compound & space group & case & functional & result & experiment \\
\hline
ScTi$_2$B$_4$C & P6$_3$/mmc & - & DFT (r2SCAN) & incompressibility 231 GPa & - \\
KLiMgSiS$_4$ & Pca2$_1$ & - & r2SCAN+rVV10 & net magnetic moment μ 0.00 μB/atom & - \\
KNaAl$_4$Ge$_2$As$_2$ & P$\bar{3}$m1 & temperature: 300 & Boltzmann equation in PET-MAD, on a structure that the potential relaxed and DFT didn't & relative weight of the Wigner coherence term in κ$_{lat}$ at room temperature (BTE with an ML interatomic potential) 2.20 %; fraction of the scattering of heat-carrying phonons arising from four-phonon (4ph) processes at room temperature in a Boltzmann transport calculation with a machine learning interatomic potential (MLIP) 12.6 %; κ-weighted median phonon MFP (MLIP, BTE, 300 K) 27.2 nm; lattice thermal conductivity along the a axis at room temperature from the Boltzmann transport equation with a machine learning interatomic potential 7.09 W m⁻¹ K⁻¹; κ$_{ph}$,b (300 K, MLIP + BTE) 7.09 W m⁻¹ K⁻¹; κ$_L$ along c at room temperature (MLIP-BTE) 1.68 W m⁻¹ K⁻¹ & - \\
W4Al3B4 & P42/nmc & - & r2SCAN+rVV10 & formation enthalpy -0.32 eV/atom & - \\
LaSmCu$_2$O$_4$ & R$\bar{3}$m & - & hybrid DFT (HSE06) & average volume per atom 17.3 Å³ per atom & - \\
ScFeC$_2$ & P4/nmm & - & DFT (r2SCAN) & average volume per atom 10.4 Å³ per atom & - \\
Ta$_2$WTc & Fm$\bar{3}$m & spin-orbit: if heavy & the Boltzmann equation for a metal (r2SCAN, scaled by Ziman's formula, with PBEsol's spin-orbit correction) & ρ$_{ph}$(77 K) from Ziman's formula (r2SCAN, with any SOC correction) 0.77 uOhm cm & - \\
MgZn$_5$Be$_4$S$_{10}$ & Cm & (010) surface plane & DFT (r2SCAN) & ionization potential 6.43 eV & - \\
tellurium dioxide & I4$_1$/amd & wavelength: 193 & HSE06 with independent particles & HSE06 absorption coefficient at 193 nm 107.11 per μm; ε$_∞$ (HSE06-IPA) 9.48 & TeO2 (alpha, tetragonal paratellurite, P41212): electronic permittivity = 5.38 (single crystal, along c, 300 K, FT-IR reflectance) \\
Ba$_2$Sn & Pnma & (011) surface plane & r2SCAN+rVV10 & γ$_{surf}$ 0.59 J/m2 & - \\
ScAuSi & F-43m & - & DFT (r2SCAN) & ρ 7.77 g/cm³; decomposition energy (negative if stable) 201 meV per atom; atomization energy per atom 4.64 eV/atom & - \\
Be$_2$Sn$_2$AsP$_3$ & C2 & - & DFT (r2SCAN) & average volume per atom 20.5 Å³ per atom & - \\